First-principles data

Y3Ni2Ag3 [P-62m] (-2% biaxial strain in the (0001) plane) was studied in GGA-PBEsol, where its mean atomic volume equals 19.3 Å^3/atom. C4H8N2O4 [C2/m, monoclinic] (at 2 gigapascals) was studied in DFT-LDA, where its mean atomic volume equals 8.1 Å^3/atom. As measured, C4H8N2O4 (C2/m) at ambient pressure has a volume of 9.35 Å³/atom (diffraction). Within TM, Ca2LaBiO6 [R-3] is found to have a mean atomic volume of 15.5 Å^3/atom. WInO4 [P-3m1, trigonal] ((10-10)-plane biaxial strain: -3%) was studied in r²SCAN, where its mean atomic volume equals 17.7 Å^3/atom. MnAgIn2Te4 [I-42m, tetragonal] ((001)-plane biaxial strain: +3%) was studied in GGA-PBEsol, where its mean atomic volume equals 33.3 Å^3/atom. Within DFT-LDA, LiLuNiSi [F-43m, cubic] is found to have a mean atomic volume of 13.5 Å^3/atom. Li2MgSnS4 [I-4] was studied in HSE, where its mean atomic volume equals 22.2 Å^3/atom. Mo3MnGa2C2 [P3m1, trigonal] was studied in GGA-PBEsol, where its mean atomic volume equals 12.4 Å^3/atom. Within GGA-PBEsol, pyrochlore TlTaO3 is found to have a mean atomic volume of 15.1 Å^3/atom. Within AM05, W5Te8 [C2/m, monoclinic] is found to have a mean atomic volume of 23.4 Å^3/atom. Al2SSe2 [P-3m1, trigonal] was studied in rev-vdW-DF2, where its mean atomic volume equals 20.9 Å^3/atom. Zr3Ni4Si3Ge [Imm2, orthorhombic] ((001)-plane biaxial strain: -1%) was studied in GGA-PBEsol, where its mean atomic volume equals 14.0 Å^3/atom. La3Ni2N6 [I4/mmm, tetragonal] was studied in SevenNet-l3i5 (machine-learned potential), where its mean atomic volume equals 13.4 Å^3/atom. Within PET-MAD-S 1.6 (machine-learned potential), La2CuO4 [Cmce, orthorhombic] (under uniaxial strain of +1.5% in the [010] direction) is found to have a mean atomic volume of 13.6 Å^3/atom. In experiments on unstrained La2CuO4 (Cmce), the volume is 13.58 Å³/atom (diffraction). HgAlNO [Pmma, orthorhombic] was studied in GGA-PBEsol, where its mean atomic volume equals 15.8 Å^3/atom. RbTlZn2As2 [P-3m1, trigonal] was studied in GGA-PBEsol, where its mean atomic volume equals 26.0 Å^3/atom.